compound & space group & system & theory & remark & highest Γ-point phonon frequency [cm-1] & experiment \\
\hline
ordered W0.5Mo0.5S2 & P-6m2 & +2% [11-20] uniaxial strain & GFN1-xTB (tight binding) & doubtful: it relaxed to a cell whose proportions differ from the given one's by over 8%; without LO-TO splitting & 440 & - \\
NbTa2K3O9 & P-3m1 & - & SevenNet-l3i5 (machine-learned potential) & without LO-TO splitting & 847 & - \\
Ni2Pd2GeSi3 & Pm & - & MACE-MPA-0 (machine-learned potential) & without LO-TO splitting & 356 & - \\
Ga3PAs2 & Imm2 & cell parameters taken from Ga3PSb2 & DFT (PBE) & without LO-TO splitting & 272 & - \\
L12 MnNi3 & Pm-3m & - & DFT-LDA & without LO-TO splitting & 310 & - \\
Al3P2As & P3m1 & +0.75% [0001] uniaxial strain & DFT (PBEsol) & without LO-TO splitting & 430 & - \\
Ni8CoFe2Mn & C2/m & - & SevenNet-0 (machine-learned potential) & without LO-TO splitting & 290 & - \\
scheelite-type CaSeO4 & - & - & DFT (PBE) & without LO-TO splitting & 810 & - \\
α-quartz GeO2 & P3221 & - & DFT (PBE) & without LO-TO splitting & 882 & highest zone-centre phonon 960 cm⁻¹ (Raman) \\
NiAs2 & C2/c & - & DFT (PBE) & without LO-TO splitting & 312 & - \\
ordered GeS0.5Te0.5 & P4/mmm & - & DFT (r2SCAN) & without LO-TO splitting & 112 & - \\
PdIr2 & I4/mmm & -4.5% uniaxial deformation along [001], cell otherwise fixed & PET-MAD-S 1.6 (machine-learned potential) & without LO-TO splitting & 223 & - \\
AlGa2N2Sb & P3m1 & - & PET-OMat-S (machine-learned potential) & without LO-TO splitting & 629 & - \\
PtSSe & P-6m2 & - & PBE+D3(BJ) & without LO-TO splitting & 294 & - \\
PaOBr3 & C2/m & shear strain of +2.4% between the [100] and [010] directions & rVV10 & without LO-TO splitting & 554 & - \\
SrO & P4/nmm & - & DFT-LDA & without LO-TO splitting & 388 & SrO (Fm-3m): highest zone-centre phonon 227 cm⁻¹ (infrared dielectric response) \\